## FeMnNi2 (#47)
PBEsol results
lattice parameter a: 2.477 Å
unit-cell edge length b: 3.534 Å
lattice parameter c: 4.949 Å
density: 8.746 g cm⁻³
⟨dNN⟩: 2.458 Å
minimum distance from Fe to its nearest neighbors: 2.474 Å

## CdHgS4Zn2 (#156), +1% biaxial strain in the (0001) plane
Stillinger-Weber (force field) results
energy relative to the unstrained structure: 2.005 meV per atom
mean in-plane stress σ∥ (positive = tensile): 1.421 GPa

## N6Nb4TaZr (#156), at 10 GPa
PBE results
cell volume per atom: 10.7 A^3/atom

## BaHfO6SrTi (#8), -1% uniaxial strain along [001]
r²SCAN results
cell volume per atom: 13.2 A^3/atom

## 2H-Si0.5Ge0.5
PBE results
isotropic shear modulus μ (Hill approximation): 55.70 GPa
isotropic Young's modulus in the Voigt–Reuss–Hill (VRH) scheme: 133.4 GPa
ΔE relative to P-3m1: 13.77 meV per atom
polycrystalline Poisson's ratio ν (Hill average): 0.198
hardness (Vickers, empirical estimate): 8.411 GPa

## O6SnTi2 (#5)
RPBE results
theoretical smallest valence-to-conduction band gap at the same k-point: 3.727 eV

## hcp thulium, -3% biaxial strain in the (0001) plane
LDA results
magnetic moment: 1.14 μB/atom
experiment: unstrained Tm (P63/mmc): saturation moment per atom = 7.14 μB (low-temperature saturation magnetization)

## MnSe (manganese monoselenide) (#194)
r²SCAN results
remark: not the ground state; doubtful: it relaxed to a cell whose proportions differ from the given one's by over 8%
softest optical mode frequency at q = 0 (negative if unstable): 95.35 cm⁻¹

## HfNbTi2O8 (Cm), -0.75% biaxial strain in the (001) plane
PBE results
energy relative to the unstrained structure: 1.535 meV per atom
mean in-plane stress σ∥ (positive = tensile): -2.441 GPa

## Ca2TiCrO6 (P4/mmm)
WC results
magnetic moment: 0.20 μB/atom

## C2MoSi (#156)
LDA results
average vF: 3.767 10⁵ m/s

## SeS2 (C2), P1 order with 33% unlike pairs
PBE+D3(BJ) results
ΔHf: -0.05 eV/atom

## Al2PAs (R3m), -0.5% uniaxial strain along [1-100]
PBEsol results
cell volume per atom: 21.6 A^3/atom

## ordered Ge0.0625Si0.9375 (#38)
GFN1-xTB (tight binding) results
cell volume per atom: 22.1 A^3/atom

## zinc-blende InAs (F-43m)
revPBE+D3(BJ) results
cell volume per atom: 28.4 A^3/atom
experiment: volume = 27.79 Å³/atom (diffraction)

## ordered HgS0.25Se0.75 (#156)
r²SCAN results
softest optical mode frequency at q = 0 (negative if unstable): 18.04 cm⁻¹